Compound, Symmetry, Case, Functional, Computed E_gap [eV], experiment
KMgCl3, No. 148, -, PBEsol, 5.27, -
BiLi, No. 194, -, WC, 0.00, "BiLi (α, L1_0, P4/mmm): band gap 0 eV (a metal, no gap)"
AuW3, No. 223, -1.6% uniaxial strain along [111], PBEsol, 0.00, -
Pb3K, No. 166, -, WC, 0.00, -
Mg4Sn3, Immm, at 2 GPa, LDA, 0.00, -
AuPd2Pt, No. 123, -, PBEsol, 0.00, -
CdKRbO2, No. 107, +3% biaxial strain in the (001) plane, PBEsol+D3(BJ), 1.62, -
VCsAs2Se7, No. 5, -, OFR2, 0.00, -
NbTaV2O8, No. 35, spins alternating (110) planes, PBEsol, 0.00, -
GaAlPd10As2, No. 139, -, HSE06, 0.00, -
Y4N2STe2, No. 12, +1.6% uniaxial strain along [001], PBEsol, 0.62, -
Nb2Ta2SiC2, No. 160, R3m order with 21% unlike pairs, r2SCAN, 0.00, -
magnesium metagermanate, No. 11, +1.5% uniaxial strain along [010], r2SCAN, 3.84, "unstrained MgGeO3 (Pbca): optical gap 5.68 eV (polycrystal, 295 K, diffuse reflectance)"
TaMoS4, No. 187, -, HSE06, 0.00, -
PbGeP2, No. 122, -, HSEsol, 0.20, -
Cu3Ag4Co, No. 156, +1.5% biaxial strain in the (10-10) plane, r2SCAN, 0.00, -